Simulation summary

Within MS2, TiScO3 (space group R3c) is found to have a magnetic moment per atom of 0.20 Bohr magnetons per atom.
Within r²SCAN, NaCl-type barium monosulfide (+2% strain applied along the [110] axis) is found to have a lowest optical-branch frequency at the BZ center (negative for an imaginary mode) of 140.1 1/cm.
CrMoC$_{2}$ (space group P6$_{3}$/mmc, No. 194) was studied in PET-OMat-S (machine-learned potential), where its lowest optical-branch frequency at the BZ center (negative for an imaginary mode) equals 136.7 1/cm.
Within GGA-PBEsol, MoZr$_{3}$N$_{4}$ (space group Cmmm, No. 65) (-0.75% strain applied along the [010] axis) is found to have a calculated E$_{gap}$ of 0.00 eV.
In$_{7}$PAs$_{3}$Sb$_{3}$ (space group Imm2, No. 44) was studied in PET-OMAD-S (machine-learned potential), where its isotropic shear modulus μ (Hill approximation) equals 21.70 GPa and its Young's modulus E in the Hill approximation equals 56.55 GPa.
glaserite NaK$_{3}$S$_{2}$O$_{8}$ (P = 2.5 GPa) was studied in GLLB-SC (remark: doubtful), where its direction-averaged hole mass m$_{h}$ (harmonic mean) equals 5.486 m_e.
Within PBE+D3(BJ), MgCuO₂ (space group Amm2, orthorhombic) is found to have a volume per atom of 10.1 Å³/atom.
LiCsSO (space group P3m1, No. 156) (using the RbLiSO cell parameters) was studied in AM05, where its calculated smallest direct gap equals 1.218 eV.
Ca$_{6}$PAsCl$_{6}$ (space group P4/mmm, No. 123) was studied in GGA-PBE, where its ΔH$_{f}$ equals -2.03 eV per atom.
Within GGA-PBE, AlGa$_{2}$P$_{2}$As (space group P3m1, No. 156) (remark: doubtful) is found to have a low-frequency dielectric constant of 12.9.
In the lab, unstrained PbS (Fm-3m) shows a volume of 25.91 Å³/atom (150 K, diffraction). Within SCAN, galena (PbS) (space group Fm-3m) (+1.2% uniaxial strain along [111]) is found to have a volume per atom of 26.5 Å³/atom.
A 2D form of Pt$_{2}$SnSSe$_{5}$ (in-plane uniaxial ε = +0.5%, ⊥ shortest lattice translation) was studied in GGA-PBEsol (remark: doubtful: the k-points may have missed a band edge, or a crossing of bands), where its electron affinity equals 4.57 eV.